ordered Hf0.5Zr0.5O2 (space group Pmmn), at 1.5 gigapascals
functional: DFT (PBE)
remark: doubtful
hole mass (harmonic mean over directions): 1.173 m_e

WSSe, two-dimensional structure
functional: DFT-LDA
electron affinity: 3.92 eV

IrCo3Si8 (space group R-3m), at 4 gigapascals
functional: LAK
density of states within about 0.4 eV of the Fermi level: 0.307 states/eV per atom

SnBiSbTe4, sheet, -1.5% biaxial strain in its plane
functional: PET-OMAD-S (machine-learned potential)
remark: without LO-TO splitting
top optical phonon: 166 cm⁻¹

AuCu3Sn4 (space group C2), +1% equibiaxial strain in (001), other strain components zero
functional: r2SCAN meta-GGA
density of states within about 0.4 eV of the Fermi level: 0.320 states/eV per atom
energy relative to the unstrained cell: 2.447 meV/atom
mean in-plane stress, positive in tension: 1.902 GPa

AgTaO3 (space group R-3c)
functional: DFT (PBEsol)
calculated band gap: 1.71 eV

c-HfO2, at 9 gigapascals
functional: DFT (PBEsol)
volume: 10.3 Å³ per atom
observed: HfO2 (Fm-3m) at ambient pressure: volume 11.15 Å³/atom (diffraction)

ordered InP0.25As0.25Sb0.5 (space group Cm), +3% (001) biaxial strain
functional: revTPSS
remark: doubtful
density of states within about 0.2 eV of the Fermi level: 0.033 states/eV per atom

PbCdSeTe (space group R3m)
functional: DFT-LDA
shear modulus (Hill average): 25.00 GPa
Young's modulus (Hill average): 65.85 GPa
elastic constant C11: 93.79 GPa
elastic constant C12: 42.10 GPa
elastic constant C13: 46.91 GPa
elastic constant C33: 80.79 GPa

La2GaAlO6 (space group R-3)
functional: DFT (PBEsol)
mean electron mass: 1.48 electron masses

SrTiNi2Zn (space group Amm2), -1% biaxial strain in the (001) plane
functional: DFT (PBEsol)
density of states within about 0.2 eV of the Fermi level: 0.795 states/eV per atom
energy relative to the unstrained cell: 0.746 meV/atom
mean in-plane stress, positive in tension: -0.562 GPa

CoSbO4 (space group I-4m2), -0.8% biaxial strain in the (100) plane
functional: DFT-LDA
remark: doubtful
net moment: 0.11 μB per atom

HfSSe (space group P-3m1)
functional: r²SCAN+D3(BJ)
shear modulus (Hill average): 26.05 GPa
Young's modulus (Hill average): 63.41 GPa
elastic constant C11: 141.0 GPa
elastic constant C12: 27.19 GPa
elastic constant C13: 8.34 GPa

BiSbTe3 (space group R3m)
functional: DFT-LDA
remark: doubtful: the gap is so narrow that the bands may be crossed or inverted
calculated smallest direct gap: 0.046 eV

ordered GeS1.75Se0.25 (space group R3m)
functional: DFT (PBE)
volume: 20.7 Å³ per atom

ordered Sc0.25In0.25Al0.5N (space group Pm)
functional: DFT (PBEsol)
mean electron mass: 0.29 electron masses

27R-SiC (space group R3m), -1.6% uniaxial strain along [11-20]
functional: GFN1-xTB (tight binding)
hole mass (harmonic mean over directions): 1.068 m_e
observed: unstrained SiC (α, P63mc): hole mass 1 m_e (weighted average)

Bi4Ti3O12 (space group C2/m)
functional: SevenNet-l3i5 (machine-learned potential)
energy relative to the I4/mmm structure: -24.44 meV/atom

ordered WSe0.5Te1.5 (space group P-3m1)
functional: rev-vdW-DF2
calculated band gap: 0.57 eV

NbCo5O8 (space group R-3m)
functional: PBE+U
volume: 11.2 Å³ per atom

ScInSiGeO7 (space group C2), C2-ordered, unlike-pair fraction 100%
functional: DFT (PBE)
energy of formation: -2.39 eV per atom

SrMg2PAs (space group P4mm)
functional: r2SCAN meta-GGA
hole mass (harmonic mean over directions): 0.643 m_e

PtFeNi6 (space group Fm-3m), +1.5% equibiaxial strain in (001), other strain components zero
functional: PET-OMat-S (machine-learned potential)
energy relative to the unstrained cell: 6.687 meV/atom
mean in-plane stress, positive in tension: 6.016 GPa

Zr2SnGeO8 (space group I-42m)
functional: DFT (PBE)
energy of formation: -2.45 eV per atom

KLaRu2O6 (space group Amm2), +3.6% equibiaxial strain in (001), other strain components zero
functional: DFT (PBEsol)
mean distance to the nearest neighbour: 2.118 Å
shortest distance from Ru to its first shell of neighbours: 1.895 Å
longest distance from Ru to its first shell of neighbours: 2.098 Å

BiMn5Ni2O12 (space group Cm)
functional: PBE+U
lattice constant a: 10.59 Å
lattice constant b: 7.417 Å
lattice constant c: 7.521 Å
β of the conventional cell: 134.6 °

Cu2ZnSnSe4 (space group I-42m), +1.5% equibiaxial strain in (100), other strain components zero
functional: PET-MAD-S 1.6 (machine-learned potential)
lowest optical phonon at the zone centre (negative if imaginary): 62.93 cm⁻¹

TaSiC2 (space group R3m)
functional: r2SCAN meta-GGA
elastic constant C13: 105.9 GPa
elastic constant C33: 403.4 GPa
elastic constant C44: 62.43 GPa
Poisson's ratio (Hill average): 0.286
longitudinal speed of sound in a polycrystal: 6.669 km/s
transverse speed of sound in a polycrystal: 3.652 km/s

Pb2BiTaO6 (space group Pmm2)
functional: HSE06 hybrid DFT
calculated band gap: 2.25 eV

TiTaW2Mo4 (space group P4/mmm), +0.75% (001) biaxial strain
functional: DFT-LDA
volume: 15.5 Å³ per atom

ordered Cd0.5Zn0.5S0.75Se0.25 (space group P3m1), +1.2% [1-100] uniaxial strain
functional: PBE+D3(BJ)
hole mass (harmonic mean over directions): 0.403 m_e
energy relative to the unstrained cell: 0.591 meV/atom
uniaxial stress, positive in tension: 0.639 GPa

fluorite TiO2 (space group Fm-3m)
functional: DFT (PBE)
calculated band gap: 1.17 eV
observed: TiO2 (phase not stated): band gap 3.0 eV (bulk)